Calculated properties

DFT (PBEsol) predicts that the point defect Li(Ga) (5-fold site) in LaZnGa₃ (#107) (1 out of 15) has a N(E) within ~0.4 eV of EF of 0.298 states/eV per atom.

r2SCAN meta-GGA predicts that CrRu₅Al₄ (#123) has an E_f of -0.57 eV/atom.

mBEEF predicts that Ti₅NbC₂As₂ (#38) (remark: doubtful: it includes the strain energy of another functional's geometry) has a formation energy referenced to the Cmcm phases of Nb₃CAs and Ti₃CAs of -8.678 meV/atom.

HSE06 hybrid DFT gives the (1 1 0) surface plane of Rh₄CoGa₅ (#123) (8.4 Å thick film) a calculated band gap of 0.00 eV.

MS0 gives the (1 1 0) surface plane of YbCeSe₃ (#63) (15.2 Å thick film) (remark: doubtful: it includes the strain energy of another functional's geometry) a surface energy γ of 0.76 J m-2.

DFT (PBEsol) predicts that the point defect Mn(Cu) (site 1 of 2) in AgCu₆In (#187) (1 out of 18) has a N(E) within ~0.4 eV of EF of 0.309 states/eV per atom, an electron spin polarization in an energy window around EF of -12.50 %, a net spin magnetization integrated over the cell of 4.033 μ_B and a maximum local spin moment of 3.619 μ_B.

Experiment gives undoped Sr2GeSe4 (Ama2) a band gap of 2.0 eV (optical). r2SCAN meta-GGA gives the point defect As(Se) (3-fold site) in γ-Sr₂GeSe₄ (1 out of 16) (remark: doubtful) a calculated largest energy gap near the Fermi level of 0.843 eV.

DFT (PBEsol) predicts that CdHg₄Se₃S₂ (#1) has an E_f of -0.26 eV/atom.

PBEsol+D3(BJ) predicts that the (0 1 0) surface plane of Ga₂AlP₂Sb (#8) (4.0 Å thick film) has a calculated minimum vertical band gap of 1.717 eV.

B3PW91 gives P substituting for O in cubic BaZrO3 (Pm-3m) (4.17% P) a net spin magnetization integrated over the cell of 1 μ_B and a maximum local spin moment of 0.330 μ_B.

optB88-vdW predicts that the (0 1 0) surface plane of Hf₂ZrRhAu₂Al₃ (#38) (5.8 Å thick film) (remark: doubtful: it includes the strain energy of another functional's geometry) has a surface energy γ of 2.10 J m-2.

r2SCAN meta-GGA gives the (101̄0) surface plane of AgIn (#191) (8.2 Å thick film) a surface energy γ of 0.53 J m-2.

HSEsol gives a (001) thin film of CrAl₂ (ca. 12 Å thick) (remark: doubtful) a work function Φ of 4.64 eV.

Experiment gives undoped Mg2PN3 (Cmc21) a band gap of 5.3 eV (powder, N K-edge X-ray emission and absorption spectroscopy). r2SCAN+rVV10 predicts that Sb substituting for Mg in Mg2PN3 (Cmc21) (1 in 16) has a calculated largest energy gap near the Fermi level of 0.933 eV and a calculated HOMO-LUMO energy gap ΔEHL of 0.933 eV.

PET-MAD-S 1.6 (machine-learned potential) predicts that Ag₂SnSeTe₂ (#36) (remark: without LO-TO splitting) has a top zone-centre optical mode of 191 cm⁻¹.

r2SCAN meta-GGA gives the (112̄0) surface plane of Mg₄IrPtAl₂ (#187) (10.8 Å thick film) a surface energy γ of 1.40 J m-2.